According to DFT-r2SCAN, Y₂BiSb [P4/mmm, tetragonal] has a volume per atom of 30.8 Å³ per atom.
At the r2SCAN+rVV10 level, BaHgSe₂ [Pmc2₁, orthorhombic] shows an elastic shear modulus of 17 GPa and a Young's modulus of 45 GPa.
According to DFT-r2SCAN, K7Cu5Au24 [Immm] has a bulk modulus K of 76 GPa.
According to r2SCAN+rVV10, TlGeCl₃ [P2₁2₁2₁, orthorhombic] has a bulk modulus K of 15 GPa.
At the r2SCAN+rVV10 level, Ag3TaF8 [C2/c] shows a ΔE_f of -2.41 eV per atom.
According to DFT-r2SCAN, Hf₁₉C₁₂Te₅ [P6̄2m, hexagonal] has an elastic shear modulus of 88 GPa and a Young's modulus of 223 GPa.
At the DFT-r2SCAN level, SrAl₄₇Si₁₆ [I4/mmm, tetragonal] shows a ρ_calc of 2.97 g/cc, an E_compound − E_competing phases of 198 meV per atom, a cohesive energy E_c of 3.66 eV per atom and a density of states at the Fermi energy of 0.37 per eV per atom.
At the DFT-r2SCAN level, Ca₈In₂O₁₁ [Cmcm, orthorhombic] shows a ρ_calc of 4.27 g/cc, an E_compound − E_competing phases of 31 meV per atom and a cohesive energy E_c of 5.38 eV per atom.
At the DFT-r2SCAN level, lead pyroarsenate (Pb₂As₂O₇) [C2/m, monoclinic] shows a volume per atom of 16.5 Å³ per atom.
According to DFT-r2SCAN, the (0001) surface plane of Mg₃Ti₂C [P6₃/mmc, hexagonal] (slab: large) has a meta-GGA (r2SCAN) adsorption energy for *Cl of -2.29 eV, a r2SCAN E_ad(OH) of -2.08 eV and a r2SCAN adsorption energy of Cl relative to that of OH of -0.21 eV.
At the DFT-r2SCAN level, the (010) surface plane of RuOs₃P₈ [P2/m, monoclinic] shows a specific surface energy of 1.93 J m-2.
According to r2SCAN+rVV10, aluminium arsenate (AlAsO₄) [P2/c, monoclinic] has a calculated band-gap energy of 3.50 eV.
According to DFT-HSE06, KCu3S2 [Fd-3m] has a calculated band-gap energy of 2.60 eV. In experiments on KCu3S2 (C2/m), the band gap is 1.46 eV (powder, UV-vis absorption).
According to DFT-HSE06, Sr₁₅AcCr₁₅AtO₆₄ [P4̄, tetragonal] has a calculated band-gap energy of 1.60 eV.
At the r2SCAN+rVV10 level, Hg₃Se₂S [Cc, monoclinic] shows a volume per atom of 27.8 Å³ per atom.
According to DFT-r2SCAN, Mg₂Zn₉GeF₂₄ [C2/m, monoclinic] has an ε_∞ (r2SCAN) of 2.45.
According to DFT-r2SCAN, the (41̄3̄2) surface plane of Na₆Th₇GeF₃₀ [R3̄, rhombohedral] (remark: perhaps lowered by a distortion) has a specific surface energy of 0.61 J m-2.
At the LDA against the same mixture relaxed again level, Lu₁₅MgTi₇SbO₄₀ [P1, triclinic] (compare: mixture) shows a ΔE_LDA vs. competing-phase mixture of 80 meV per atom.
According to DFT-r2SCAN, Ni6IrCu [Cmmm] has a volume per atom of 11.2 Å³ per atom.
At the DFT-r2SCAN level, Cs₃K₉B₂₄O₄₀Br₄ [Cm, monoclinic] shows a bulk modulus K of 63 GPa.
According to DFT-r2SCAN, PtAg₂F [R3m, rhombohedral] has a calculated band-gap energy of 0.00 eV.
At the DFT-HSE06 level, pyrochlore lutetium digermanate shows a volume per atom of 10.8 Å³ per atom. In experiments on Lu2Ge2O7 (P41212), the volume is 12.43 Å³/atom (diffraction).
At the r2SCAN+rVV10 level, Li3SbAs2O9 [P-3] shows a conduction-band effective mass of 0.63 m0.
At the DFT-HSE06 level, Be₄As₂O [I4̄2d, tetragonal] shows a calculated min. direct gap of 1.01 eV and a calculated fundamental gap including spin–orbit effects of 1.01 eV.
According to the study of doping limits (r2SCAN+rVV10, against HSE06's band edges), ordered Cd₀.₅Zn₀.₅S [Pmc2₁, orthorhombic] has a Fermi-level limit for hole doping, measured upward from the top of the valence band of -0.30 eV, an n-type doping limit (E_CBM − E_F) of -0.28 eV and a max(n-type doping limit below CBM, p-type doping limit above VBM) of -0.28 eV.
At the DFT-r2SCAN level, the (211̄) surface plane of ordered Hf₀.₅Ti₀.₅O₂ [P2₁/c, monoclinic] shows an E_ads(NH₃) on a metal or metalloid ion of -1.28 eV.
According to r2SCAN+rVV10, BaMgSbF [P4/nmm, tetragonal] has a calculated band-gap energy of 1.54 eV.
According to DFT-r2SCAN, the (111) surface plane of MgAgIn [F4̄3m, cubic] has a specific surface energy of 0.71 J m-2.
According to DFT-r2SCAN, PbBiCrO₄ [P4₂/m, tetragonal] has a calculated band-gap energy of 0.84 eV.
At the DFT-r2SCAN level, Sc6Hf2WC8 [Cm] shows a net spin moment of 0.00 Bohr magnetons per atom.
At the HSE06 with spin-orbit coupling level, CsPd₂S₃ [R3̄m, rhombohedral] shows a calculated band-gap energy of 1.77 eV.
According to r2SCAN+rVV10, the (043) surface plane of LaI₂Cl [Cmcm, orthorhombic] (remark: perhaps lowered by a distortion) has a specific surface energy of 0.15 J m-2.